When SnGeSi4 (space group Imm2) is calculated with PBEsol (remark: without LO-TO splitting), the maximum zone-center phonon frequency (no LO-TO splitting) is 459 cm⁻¹.
When MgTiO3 (magnesium titanium trioxide) (space group C2/m) is calculated with rigid-ion Morse (force field) (remark: doubtful: it relaxed to a cell whose proportions differ from the given one's by over 8%; without LO-TO splitting), the maximum zone-center phonon frequency (no LO-TO splitting) is 816 cm⁻¹. Experiment gives MgTiO3 (R-3) a highest zone-centre phonon of 714 cm⁻¹ (powder, 293 K, Raman spectroscopy).
We ran PET-OMAD-S (machine-learned potential) on CuGaAsCl (space group Cc) (remark: without LO-TO splitting) and found that its maximum zone-center phonon frequency (no LO-TO splitting) is 293 cm⁻¹.
We ran PBE on La2YLuO6 (space group Cm) (remark: without LO-TO splitting) and found that its maximum zone-center phonon frequency (no LO-TO splitting) is 551 cm⁻¹.
We ran MACE-MPA-0 (machine-learned potential) on Ti5Nb (space group Cm) (remark: without LO-TO splitting) and found that its maximum zone-center phonon frequency (no LO-TO splitting) is 203 cm⁻¹.
When InGaAlAs3 (space group Imm2) is calculated with MACE-MPA-0 (machine-learned potential) (remark: without LO-TO splitting), the maximum zone-center phonon frequency (no LO-TO splitting) is 328 cm⁻¹.
When KAgO2 (space group P21/c) is calculated with MACE-MPA-0 (machine-learned potential) (remark: without LO-TO splitting), the maximum zone-center phonon frequency (no LO-TO splitting) is 479 cm⁻¹.
When Nb3MoCo2 (space group Fmm2) is calculated with PET-OMat-S (machine-learned potential) (remark: without LO-TO splitting), the maximum zone-center phonon frequency (no LO-TO splitting) is 304 cm⁻¹.